Calculated properties

tetragonal UCs2OBr5 [I4mm]; r2SCAN+U; theoretical E_g^dir: 2.22 eV; theoretical E_g^SOC: 1.84 eV
tetragonal RbCsCl2F8 [I-4]; HSE06; theoretical E_g^dir: 5.45 eV; theoretical E_g^SOC: 5.28 eV
monoclinic Sn2Cd2SbP3 [C2]; HSE06; theoretical E_g^dir: 0.81 eV; theoretical E_g^SOC: 0.74 eV; theoretical smallest direct gap including spin–orbit coupling (SOC): 0.74 eV
triclinic C20H14O2 [P-1]; r2SCAN+rVV10; theoretical E_g^dir: 2.70 eV
NbV3Se2S6 [Pmm2]; HSE06; theoretical E_g^dir: 0.64 eV
tetragonal PaSrLi2F8 [I-4]; HSE06; theoretical E_g^dir: 3.37 eV
trigonal ScCaNaCl6 [P-31c]; HSE06; theoretical E_g^dir: 5.59 eV; theoretical E_g^SOC: 5.47 eV
monoclinic GaBrCl [C2/m]; HSE06; theoretical E_g^dir: 3.99 eV; theoretical E_g^SOC: 3.93 eV
orthorhombic Nb2CaN4 [Cmcm]; HSE06; theoretical E_g^dir: 1.55 eV; theoretical E_g^SOC: 1.02 eV
monoclinic Nb2Fe2O7 [C2/m]; HSE06; theoretical E_g^dir: 2.44 eV
orthorhombic Ru2LaSrO6 [Pmn21]; HSE06; theoretical E_g^dir: 0.92 eV
Tl3SbCl6 [P21/c]; r2SCAN+rVV10; theoretical E_g^dir: 2.47 eV; theoretical E_g^SOC: 2.18 eV
monoclinic ScHo2Tl3S6 [C2/m]; HSE06 (remark: 4f levels left out); theoretical E_g^dir: 2.38 eV; theoretical E_g^SOC: 1.63 eV; theoretical smallest direct gap including spin–orbit coupling (SOC): 2.19 eV
MgSnO3 [I4/mcm]; GW (G0W0@r2SCAN); theoretical E_g^dir: 4.23 eV; QP weight at the VBM: 0.77; quasiparticle weight at the conduction band minimum: 0.84; theoretical E_g^SOC: 3.95 eV; theoretical smallest direct gap including spin–orbit coupling (SOC): 4.22 eV [experimental value: MgSnO3 (phase not stated): optical gap = 3.38 eV (film, direct allowed, spray-deposited from 1:1 Mg:Sn solution, annealed at 500 C, Tauc plot)]
Rb3Mg2CdF9 [P-3m1]; HSE06; theoretical E_g^dir: 7.76 eV; theoretical E_g^SOC: 7.67 eV
rhombohedral ZrRb2Te3O12 [R-3m]; HSE06; theoretical E_g^dir: 4.03 eV; theoretical E_g^SOC: 3.56 eV; theoretical smallest direct gap including spin–orbit coupling (SOC): 4.03 eV
KVF4 [Pna21]; HSE06; theoretical E_g^dir: 3.65 eV
tetragonal V2UO6 [P42/mnm]; HSE06; theoretical E_g^dir: 1.87 eV
monoclinic NbNa3F8 [C2/c]; HSE06; theoretical E_g^dir: 6.30 eV; theoretical E_g^SOC: 6.25 eV
Ba3Cu2O4F2 [I4/mmm]; r2SCAN+U; theoretical E_g^dir: 1.69 eV
orthorhombic InBa2TlO5 [Ima2]; HSE06; theoretical E_g^dir: 1.42 eV; theoretical E_g^SOC: 1.44 eV; theoretical smallest direct gap including spin–orbit coupling (SOC): 1.44 eV
monoclinic GaKI2 [Cm]; HSE06; theoretical E_g^dir: 2.52 eV; theoretical E_g^SOC: 2.46 eV; theoretical smallest direct gap including spin–orbit coupling (SOC): 2.46 eV
orthorhombic AlKRb2P2 [Ibam]; r2SCAN+rVV10; theoretical E_g^dir: 1.24 eV
orthorhombic AlOCl [Pca21]; r2SCAN+rVV10; theoretical E_g^dir: 4.77 eV
tetragonal InBiRb2Te4 [I-42m]; HSE06; theoretical E_g^dir: 1.76 eV; theoretical E_g^SOC: 0.59 eV; theoretical smallest direct gap including spin–orbit coupling (SOC): 1.44 eV
α-FeP4; HSE06; theoretical E_g^dir: 2.15 eV; theoretical E_g^SOC: 2.04 eV [experimental value: band gap = 0.32 eV (monoclinic, 300 K, thermal gap, twice the resistivity activation energy, resistivity vs temperature)]
tetragonal AlAgK2H6 [I4/mmm]; HSE06; theoretical E_g^dir: 2.23 eV; theoretical E_g^SOC: 1.33 eV
triclinic C6H22N4O16P4Zn4 [P-1]; r2SCAN+rVV10; theoretical E_g^dir: 4.95 eV
monoclinic GaIn2Tl3I6 [C2/m]; r2SCAN+rVV10; theoretical E_g^dir: 1.70 eV; theoretical E_g^SOC: 1.50 eV
monoclinic AmS2Cl2 [C2/m]; HSE06; theoretical E_g^dir: 0.74 eV
rock-salt SnTe [Fm-3m]; GW (G0W0@HSE06); theoretical E_g^dir: 0.22 eV; QP weight at the VBM: 0.77; quasiparticle weight at the conduction band minimum: 0.77 [experimental value: band gap = 0.2 eV]
PdC10N2H10Cl4 [C2/m]; r2SCAN+rVV10; theoretical E_g^dir: 1.37 eV